Computed values

## Ru-Rh-Co-Ni compound Ru2RhCo4Ni (space group P4/mmm)
rVV10 results
remark: doubtful
lowest optical phonon frequency at Γ (imaginary shown as negative): 130.3 cm-1

## kotulskite (PdTe) (space group P63/mmc)
BEEF-vdW results
mean atomic volume: 22.6 Å^3/atom
measured: volume 21.17 Å³/atom (diffraction)

## Ru-Ag-Cu-Ni compound Ru6Ag6CuNi3 (space group Fmm2)
DFT (r2SCAN) results
mean atomic volume: 14.2 Å^3/atom

## Cu-In-Sn compound Cu8In3Sn (space group R3m)
DFT (LDA) results
E_form: -0.02 eV/atom

## As3Se3O2 (space group I4/mmm)
optB88-vdW results
electronic DOS in a window of about ±0.4 eV centered on the Fermi energy: 0.102 states/eV per atom

## Ba2AuNiSb2 (barium gold nickel antimonide) (space group P-6m2)
hybrid DFT (HSE06) results
E_form: -0.85 eV/atom

## Cu-Cd-Sn compound Cu2Cd3Sn (space group Cmmm)
DFT-PBEsol results
lowest optical phonon frequency at Γ (imaginary shown as negative): 32.45 cm-1

## Ag2Bi2ZrO4Se2 (space group I4/mmm)
hybrid DFT (HSE06) results
calculated lowest direct band-gap energy E_dir: 1.893 eV
median optical transition energy: 5.015 eV

## BaZrP2 (barium zirconium phosphide) (space group P4/nmm)
DFT-PBEsol results
density: 4.360 g/cm3
mean NN distance: 2.627 angstrom
unit cell dimension a: 4.872 angstrom
c lattice constant: 9.321 angstrom
mean Zr-site bond distance (CN = 5): 2.526 angstrom

## Ta-W compound Ta5W2 (space group I4/mmm)
PET-OMAD-S (machine-learned potential) results
elastic stiffness constant C44: 53.17 GPa
ν (Hill average): 0.382
polycrystalline longitudinal elastic wave velocity v_l: 3.929 km/s
aggregate shear-wave velocity V_S: 1.720 km/s
θ_D from the mean sound velocity: 224.6 K

## W-Ru-Ti compound W3Ru4Ti (space group I4/mmm)
hybrid DFT (HSE06) results
electronic DOS in a window of about ±0.2 eV centered on the Fermi energy: 0.332 states/eV per atom
G_H: 127.7 GPa
VRH Young's modulus: 336.1 GPa
elastic stiffness constant C11: 452.9 GPa
elastic stiffness constant C12: 248.9 GPa
elastic stiffness constant C13: 214.2 GPa

## Lu6TaO12 (lutetium tantalum oxide) (space group R-3), (0001) plane strained biaxially by -2%
optPBE-vdW results
electronic DOS in a window of about ±0.4 eV centered on the Fermi energy: 0.452 states/eV per atom

## ErSb2O4Cl (space group P4/mmm)
hybrid DFT (HSE06) results
largest on-site spin moment: 2.967 μ_B

## L12 Fe3Pt (space group Pm-3m), +4.5% uniaxial strain along [110]
PBEsol+DMFT results
max. long-lived d moment (PM state): 2.370 μ_B
maximum instantaneous local moment of a d shell: 2.681 μ_B

## Ta-W-Ir-Rh compound TaWIrRh5 (space group Amm2)
DFT (LDA) results
electronic DOS in a window of about ±0.2 eV centered on the Fermi energy: 0.587 states/eV per atom

## Cd5SeTe4 (space group I-4m2)
hybrid DFT (HSE06) results
unit cell dimension a: 4.586 angstrom
c lattice constant: 32.33 angstrom
density: 5.625 g/cm3
mean NN distance: 2.793 angstrom